Simulation summary

CdI2-type TiTe2, 2D form, 3L / rev-vdW-DF2 / workfunction: 5.09 eV; vs observed: TiTe2 (1T-CdI2 type, P-3m1): work function 5.5 eV ((001) face, very-low-energy electron diffraction)
Ba2Y2Bi2S (I4/mmm), (100) surface, 12.9 Å film / BEEF-vdW / workfunction: 2.90 eV
Mn2Fe5Al(100) (I4/mmm), film 3.9 angstroms in thickness / DFT-HSE06 (remark: doubtful) / workfunction: 4.39 eV
La3FeGa3Ge2(10-10) (P-62m), film 6.2 angstroms in thickness / N12 / workfunction: 2.89 eV
HfNb2Se6, 2D form / HISS / workfunction: 5.52 eV
ScPd (Cmcm), (110) surface, 9.4 Å film / DFT-r2SCAN / workfunction: 2.72 eV
ordered Zr0.75Ti0.25N(100) (I4/mmm), film 11.2 angstroms in thickness / DFT-r2SCAN / workfunction: 2.23 eV
PdGa3(100) (Cmcm), film 5.1 angstroms in thickness / r2SCAN+SOC / workfunction: 4.30 eV
Ni7GaAs2(100) (I4/mmm), film 5.4 angstroms in thickness / BEEF-vdW (remark: doubtful: the cells may differ in a second way, such as a distortion that only some of them made, so their differences needn't come from the stated change) / workfunction: 4.71 eV
Zr3Fe (P4/mmm), (110) surface, 9.0 Å film / DFT-PBEsol / workfunction: 3.90 eV
Pd2Au2Ag3(100) (C2/m), film 8.8 angstroms in thickness / vdW-DF-C09 (remark: doubtful) / workfunction: 4.58 eV
Sr2IrGa2(010) (C2/m), film 8.7 angstroms in thickness / DFT (LDA) / workfunction: 2.68 eV